DFT results

[HSEsol] Be4HgSTe4 [R3m]: average volume per atom = 22 Å³/atom
[HSE] ZnHg6S2Se5 [R3m], +3.38% [0001]/[1-100] shear strain: E_strain = 1.582 meV per atom, tangential stress = 0.544 GPa
[OFR2] Hf2Mo intermetallic [I4/mmm] (remark: doubtful: it includes the strain energy of another functional's geometry): formation enthalpy = 0.0 eV/atom
[HLE16] strontium metagermanate [Pm-3m], at p = 10 GPa: average high-frequency dielectric constant = 4.008, long-wavelength index of refraction (isotropic average) = 2.002, extraordinary minus ordinary refractive index = 0.000
[rev-vdW-DF2] diphosphorus triselenide [P-3m1]: lowest q = 0 optical phonon frequency ν_opt (minus sign if imaginary) = 31.90 cm^-1
[MACE-MPA-0 (machine-learned potential)] Sc2HfAlC [P4/mmm]: isotropic shear modulus μ (Hill approximation) = 87.78 GPa, aggregate Young's modulus Y (VRH) = 209.6 GPa, second-order elastic constant C11 = 204.8 GPa, second-order elastic constant C12 = 54.77 GPa, second-order elastic constant C13 = 58.96 GPa, second-order elastic constant C33 = 283.2 GPa
[GGA-PBEsol] La3ScS4 (lanthanum scandium sulfide) [Pm-3m]: average volume per atom = 23 Å³/atom
[PBE0-1/3] SrSnWO6 (strontium tin tungsten oxide) [P312]: average volume per atom = 14 Å³/atom
[GGA-PBEsol] chalcopyrite cadmium germanium diarsenide [I-42d]: lowest q = 0 optical phonon frequency ν_opt (minus sign if imaginary) = 41.35 cm^-1
[PET-OMAD-S (machine-learned potential)] MgRb2SiS4 [I-42m]: second-order elastic constant C44 = 11.05 GPa, Hill-averaged Poisson ratio = 0.269, longitudinal sound velocity vl (polycrystalline) = 4.025 km/s, shear sound speed (polycrystalline) = 2.262 km/s, Debye temperature from elastic constants = 257.3 K
[LDA] MgHf2C (magnesium hafnium carbide) [P63/mmc], using the MgTi2C cell parameters: DOS near EF (about ±0.2 eV) = 0.754 states/eV per atom
[r²SCAN] BeCd3Se4 (beryllium cadmium selenide) [P-43m]: formation enthalpy = -0.8 eV/atom
[GGA-PBEsol] LuAuGe (lutetium gold germanide) [P63mc], -2% uniaxial strain parallel to [1-100] (remark: doubtful): ρ(300 K) = 71 uOhm cm; vs measured: unstrained LuAuGe (P63mc): resistivity 90 μΩ cm (polycrystal, 300 K)
[r²SCAN] RbBa2TaO5 (rubidium barium tantalum oxide) [Immm] (remark: without LO-TO splitting): highest phonon wavenumber at q = 0 (without LO–TO splitting) = 682 cm^-1
[HSE] tetragonal SiS2 [I-42d], -4.5% uniaxial strain along [001], other dimensions held: calculated direct band gap = 4.079 eV
[r²SCAN] KAuTe2 [P4/mbm]: lowest q = 0 optical phonon frequency ν_opt (minus sign if imaginary) = 15.34 cm^-1, average κL at 300 K = 1.426 W m-1 K-1, lattice contribution to the thermal conductivity normal to the c axis at 300 K = 0.422 W m-1 K-1, c-axis component of the lattice thermal conductivity tensor at 300 K = 3.434 W m-1 K-1, average κL at 300 K (isotopically pure) = 1.433 W m-1 K-1
[HSE] SrLiZn [P4/nmm] (remark: doubtful: it relaxed to a cell whose proportions differ from the given one's by over 8%; without LO-TO splitting): highest phonon wavenumber at q = 0 (without LO–TO splitting) = 286 cm^-1
[r²SCAN] Sc3InN4 (scandium indium nitride) [I4/mmm], at p = 6 GPa: relative volume change = -2.737 %
[r²SCAN+SOC] Ir4PdAuZn6 [I4/mmm]: DOS near EF (about ±0.4 eV) = 0.453 states/eV per atom
[r²SCAN] PdCu6Ge (palladium copper germanide) [P-6m2]: formation enthalpy = 0.0 eV/atom
[LDA] Al6NP5 [Pmm2] (remark: doubtful: it includes the strain energy of another functional's geometry): formation enthalpy = -0.7 eV/atom
[N12-SX] Hf4Te3Se [C2]: ΔH_mix relative to HfSe (I41md) and HfTe (I41md) = 42.31 meV per atom
[r²SCAN+rVV10] RbTl2NbSe4 [I-42m], at 2 GPa: average volume per atom = 29 Å³/atom
[TPSS] CsLiTe (cesium lithium telluride) [P4/nmm]: formation enthalpy = -1.1 eV/atom
[GGA-PBEsol] CaLi2OS [P4/mmm]: directionally averaged hole effective mass (harmonic mean) = 0.711 mₑ, isotropic shear modulus μ (Hill approximation) = 51.06 GPa, aggregate Young's modulus Y (VRH) = 123.1 GPa, second-order elastic constant C11 = 132.1 GPa, second-order elastic constant C12 = 53.23 GPa
[HSE] Mg3Cu3Ge [R-3m] (remark: without LO-TO splitting): highest phonon wavenumber at q = 0 (without LO–TO splitting) = 329 cm^-1
[HSE] Au2ZnSnS4 (gold zinc tin sulfide) [I-42m], using the Ag2ZnSnS4 cell parameters: calculated VBM–CBM gap = 0.4 eV
[LC-ωPBE] Al6P3AsSb2 [P3m1]: calculated direct band gap = 5.381 eV
[SevenNet-0 (machine-learned potential)] GaCdSbTe [R3m] (remark: without LO-TO splitting): highest phonon wavenumber at q = 0 (without LO–TO splitting) = 162 cm^-1
[r²SCAN] Zr2Ru [P-3m1]: average volume per atom = 19 Å³/atom
[SevenNet-l3i5 (machine-learned potential)] Nb3Mo3Pt2 [R32] (remark: without LO-TO splitting): highest phonon wavenumber at q = 0 (without LO–TO splitting) = 249 cm^-1
[GW (G0W0@PBE)] B1 calcium monotelluride, under biaxial strain of -1.2% in the (001) plane: calculated VBM–CBM gap = 2.7 eV; vs measured: unstrained CaTe (Fm-3m): optical gap 4.1 eV